{"formula": "rhombohedral GaAl4P4Sb", "sg": "R3m", "xc": "PBEsol", "D(E) averaged from about 0.2 eV below to about 0.2 eV above EF [states/eV per atom]": 0.051}
{"formula": "monoclinic MnSnSe4", "sg": "P2/m", "case": "90° spin-spiral state", "xc": "LDA", "D(E) averaged from about 0.4 eV below to about 0.4 eV above EF [states/eV per atom]": 0.497, "largest on-site spin moment [μB]": 2.416}
{"formula": "SnSi7C2", "sg": "Cm", "xc": "LDA", "D(E) averaged from about 0.2 eV below to about 0.2 eV above EF [states/eV per atom]": 0.047}
{"formula": "triclinic C9H6FeO8", "sg": "P-1", "case": "pressurized to 1.5 GPa", "xc": "r²SCAN+rVV10", "volume [Å³/atom]": 10.2, "observed": "C9H6FeO8 (P-1) at ambient pressure: volume = 11.81 Å³/atom (100 K, diffraction)"}
{"formula": "α-oxygen", "sg": "C2/m", "case": "pressurized to 1.5 GPa", "xc": "LDA", "largest on-site spin moment [μB]": 1.000}
{"formula": "Ag2AlGaSSe3", "sg": "P1", "xc": "M06-HF", "calculated energy band gap [eV]": 7.28}
{"formula": "orthorhombic-I ZrO2", "sg": "Pbca", "xc": "GW (G₀W₀@r²SCAN)", "calculated direct band gap [eV]": 5.455, "observed": "ZrO2 (monoclinic, P21/c): smallest direct gap = 5.3 eV (electron energy loss spectroscopy)"}
{"formula": "AlInB8P6Sb4", "sg": "Pm", "xc": "M06-SX", "calculated direct band gap [eV]": 0.934}
{"formula": "CuAu-type NiPt", "case": "(100)-plane biaxial strain: -1.2%", "xc": "LDA", "remark": "doubtful", "volume [Å³/atom]": 12.3}
{"formula": "trigonal Al2B2N3As", "sg": "P3m1", "xc": "rev-vdW-DF2", "calculated energy band gap [eV]": 0.00}
{"formula": "monoclinic Li3PSSe3", "sg": "Cm", "xc": "PBEsol", "lowest optical phonon frequency at Γ (imaginary shown as negative) [1/cm]": 50.96, "ε∞ (isotropic average)": 5.199, "n∞ (orientational average)": 2.280}
{"formula": "CH3N3O2S", "sg": "P-1", "case": "+2% uniaxial strain along [001]", "xc": "HSE06+BSE", "lowest direct exciton binding energy [eV]": 3.990, "energy of the first bright exciton [eV]": 4.334}